First-principles data

In4AlP4Sb in Imm2 (-3% biaxial strain in the (001) plane) was studied in LAK, where its computed minimum direct energy gap equals 0.781 eV.

Within mTASK, Fr4Mg2Se3Te in #8 is found to have a computed minimum direct energy gap of 5.272 eV.

beta-quartz O2Si was studied in hybrid DFT (HSE06), where its computed minimum direct energy gap equals 7.615 eV. In experiments on O2Si (P42/mnm), the optical gap is 8.75 eV (single crystal, 290 K, optical absorption threshold).

Ag2Cl6Hf in #148 was studied in GW (G0W0 from r2SCAN), where its computed minimum direct energy gap equals 5.390 eV.

Within DFT (r2SCAN), GeO4Sr2 in #70 (-0.8% uniaxial strain along [100]) is found to have a computed minimum direct energy gap of 4.237 eV.

B3Ca5FO9 in #8 (+6.75% shear strain between [100] and [010]) was studied in HSEsol, where its computed minimum direct energy gap equals 5.931 eV and its median of the energy distribution of optical transitions equals 12.20 eV.

AuBiCs2 in #63 (+3% biaxial strain in the (001) plane) was studied in hybrid DFT (HSE06), where its computed minimum direct energy gap equals 1.258 eV, its strain energy equals 5.253 meV/atom and its average in-plane stress (tensile positive) equals 0.586 GPa.

Within TASK, K3TaSeTe3 in R3m (-0.5% uniaxial strain along [0001]) is found to have a computed minimum direct energy gap of 2.267 eV.

ordered CdSe0.5Te0.5 in #156 (+1% biaxial strain in the (11-20) plane) was studied in hybrid DFT (HSE06), where its computed minimum direct energy gap equals 0.945 eV, its strain energy equals 1.106 meV/atom and its average in-plane stress (tensile positive) equals 0.671 GPa.

orthorhombic Ba2In2O5 (-1% uniaxial strain along [010]) was studied in DSH, where its computed minimum direct energy gap equals 3.102 eV. Measurements on Ba2In2O5 (Ima2) find an optical gap of 2.94 eV (at an unstated temperature, by diffuse reflectance spectroscopy, on a polycrystal).

As7GaIn6 in #146 was studied in TASK, where its computed minimum direct energy gap equals 0.648 eV.

Within DFT (PBEsol), BaCu2S4Ti in #23 (at 4.5 GPa) is found to have a computed minimum direct energy gap of 0.250 eV.

I6PtSr in #166 was studied in HSE06+D3, where its computed minimum direct energy gap equals 1.098 eV and its harmonic average of the effective mass of holes over crystal directions equals 1.661 m0.

Within hybrid DFT (HSE06), Ga4SbP3 in P63mc is found to have a computed minimum direct energy gap of 1.275 eV.

Within HSEsol, ordered Si0.25Ge0.75 in #156 (+3% biaxial strain in the (0001) plane, other dimensions held) is found to have a computed minimum direct energy gap of 0.344 eV.

Br2Fr3H in #164 (on the lattice of Fr3HCl2) was studied in hybrid DFT (HSE06), where its computed minimum direct energy gap equals 3.995 eV, its Voigt–Reuss–Hill shear modulus equals 5.70 GPa, its modulus of elasticity (Hill average) equals 15.05 GPa, its C11 equals 19.58 GPa, its C12 equals 8.77 GPa and its C13 equals 12.35 GPa.